Relaxed structures from a DFT study of C on Mo's site in MoSe2 (P63/mmc)

They can include metastable forms and reference structures, such as a clean host or a free molecule. Learned potentials proposed many of the starting structures, and made any amorphous part.

A periodic cell (CMo17Se36, charge -4), relaxed in DD-RSH-CAM with forces of up to 0.13 eV/Å left:
54
Lattice="9.916 0 0 4.958 8.5875 0 0 0 13.0926" pbc="T T T"
Se 11.484 6.663 1.544
Se 5.082 0.93 1.615
Se 1.844 1.003 1.576
Se 6.59 3.844 1.625
Se 9.853 3.862 1.638
Se 4.903 6.668 1.647
Se 3.228 3.787 1.689
Se 8.204 6.732 1.663
Se 8.494 1.004 1.8
C 9.591 0.371 3.272
Mo 3.42 1.807 3.274
Mo 6.65 1.94 3.271
Mo 4.917 4.752 3.272
Mo 8.191 4.815 3.268
Mo 11.461 4.867 3.272
Mo 13.007 7.546 3.273
Mo 9.938 7.623 3.272
Mo 6.571 7.771 3.276
Se 8.498 1.006 4.742
Se 5.085 0.929 4.93
Se 3.228 3.788 4.857
Se 6.593 3.845 4.916
Se 9.855 3.851 4.894
Se 4.901 6.666 4.902
Se 8.207 6.724 4.881
Se 1.854 0.992 4.983
Se 11.484 6.662 5.001
Se 3.287 1.934 8.167
Se 6.628 1.928 8.19
Se 9.918 1.924 8.17
Se 4.947 4.777 8.183
Se 8.273 4.793 8.185
Se 11.563 4.751 8.16
Se 13.234 7.65 8.189
Se 6.619 7.65 8.19
Se 9.95 7.665 8.214
Mo 1.649 0.988 9.82
Mo 8.3 0.985 9.82
Mo 4.923 1.051 9.822
Mo 3.291 3.823 9.82
Mo 6.611 3.85 9.82
Mo 9.928 3.817 9.822
Mo 11.621 6.611 9.82
Mo 4.97 6.682 9.82
Mo 8.275 6.7 9.82
Se 9.951 7.663 11.427
Se 3.285 1.932 11.477
Se 6.628 1.928 11.451
Se 9.918 1.921 11.47
Se 4.947 4.776 11.456
Se 8.273 4.792 11.455
Se 11.565 4.752 11.479
Se 13.233 7.649 11.451
Se 6.619 7.651 11.45

A periodic cell (CMo17Se36), relaxed in DD-RSH-CAM with forces of up to 0.20 eV/Å left:
54
Lattice="9.916 0 0 4.958 8.5875 0 0 0 13.0926" pbc="T T T"
Se 9.893 3.913 1.506
Se 4.899 0.936 1.64
Se 3.41 3.836 1.61
Se 6.602 3.796 1.637
Se 11.593 6.714 1.618
Se 8.222 6.794 1.621
Se 8.193 0.949 1.701
Se 4.994 6.766 1.716
Se 1.452 1.146 1.902
C 10.725 2.747 2.808
Mo 8.257 4.847 3.202
Mo 11.606 4.763 3.181
Mo 6.548 1.845 3.271
Mo 3.35 1.948 3.335
Mo 4.98 4.803 3.29
Mo 9.917 7.61 3.288
Mo 13.174 7.598 3.33
Mo 6.644 7.665 3.399
Se 9.903 3.285 4.446
Se 4.973 0.93 4.947
Se 3.321 3.85 4.925
Se 6.658 3.804 4.873
Se 11.535 6.583 4.924
Se 8.137 0.879 4.975
Se 8.327 6.636 4.96
Se 4.97 6.7 4.971
Se 1.801 0.906 5.057
Se 3.307 1.905 8.19
Se 6.607 1.903 8.189
Se 9.91 1.902 8.187
Se 4.959 4.762 8.193
Se 8.265 4.757 8.196
Se 11.564 4.758 8.193
Se 6.61 7.623 8.188
Se 9.914 7.626 8.192
Se 13.217 7.626 8.185
Mo 8.261 0.949 9.823
Mo 1.655 0.951 9.819
Mo 4.961 0.953 9.828
Mo 3.309 3.813 9.829
Mo 6.613 3.81 9.832
Mo 9.919 3.809 9.834
Mo 4.958 6.677 9.826
Mo 8.266 6.675 9.829
Mo 11.573 6.675 9.826
Se 3.3 1.898 11.464
Se 6.61 1.896 11.469
Se 9.913 1.892 11.46
Se 4.957 4.767 11.465
Se 8.261 4.763 11.466
Se 11.572 4.764 11.463
Se 6.607 7.631 11.46
Se 9.915 7.626 11.463
Se 13.219 7.628 11.465
